DFT results

Task: estimate the WC result for tetragonal Al2CoRh (space group P4/mmm).
Answer: net magnetization 0.06 Bohr magnetons per atom

Q: What does PBE give for the (111) surface of CoCu2 (space group Fm-3m) (6.4 Å film) (remark: doubtful: the cells may differ in a second way, such as a distortion that only some of them made, so their differences needn't come from the stated change)?
A: The net magnetization is 0.63 Bohr magnetons per atom.

Task: estimate the r²SCAN result for NaCl-type holmium bismuthide.
Answer: net magnetization 1.96 Bohr magnetons per atom

Q: What does PBEsol give for the (11-20) surface plane of hexagonal PdCo (space group P-6m2) (6.6 Å film)?
A: The net magnetization is 1.10 Bohr magnetons per atom.

Task: estimate the PBE result for a sheet of CrPt3Se8 (remark: not the ground state).
Answer: net magnetization 0.19 Bohr magnetons per atom

Task: estimate the LDA result for the (001) surface of Mo4GaS8 (space group F-43m) (9.7 Å film).
Answer: net magnetization 0.00 Bohr magnetons per atom

Q: What does PBEsol give for the (11-20) surface plane of trigonal Al2Co (space group P-3m1) (5.5 Å film)?
A: The net magnetization is 0.29 Bohr magnetons per atom.

Q: What does PBE give for MnFe2Si (space group Fm-3m)?
A: The net magnetization is 0.75 Bohr magnetons per atom.
In experiments on MnFe2Si (Fm-3m), the saturation moment per atom is 0.575 μB (saturation magnetization).